Calculated properties

With PBE0@PBE, we obtain for a 2D sheet of ordered Hf0.75Zr0.25S2 (P-3m1, #164) (1L) a calculated E_g of 2.78 eV.

With HSE06@PBE, we obtain for Li2O3Si (Cmc21, #36) a calculated E_g of 7.17 eV.

Calculations on a 2D sheet of ordered GaTe0.5Se0.5 (R3m, #160) (3-layer slab) with HSE06 yield a calculated E_g of 1.26 eV. Experiment gives GaTe0.5Se0.5 (alloy, monoclinic, C2/m) a band gap of 1.8 eV (nanostructure, photoluminescence).

Calculations on a sheet of W4S3O5 (Cm) (1 layer) with HSEsol yield a calculated E_g of 2.04 eV.

Calculations on a sheet of InGaSe2 (P-3m1) (3 layers) with HSE06@PBE yield a calculated E_g of 1.43 eV.

With PBE0@PBE, we obtain for cubic spinel Ga2O4Zn a calculated E_g of 5.05 eV.

With LAK, we obtain for a 2D sheet of Bi2MnTe4 (R-3m, #166) (2-layer slab) a calculated E_g of 0.81 eV. In the lab, Bi2MnTe4 (R-3m) shows a band gap of 0.06 eV (film, 2 layers, 7 eV laser ARPES).

Calculations on ordered Mg0.75Zn0.25O (P-43m, #215) with GW (G0W0@PBE) yield a calculated E_g of 4.38 eV.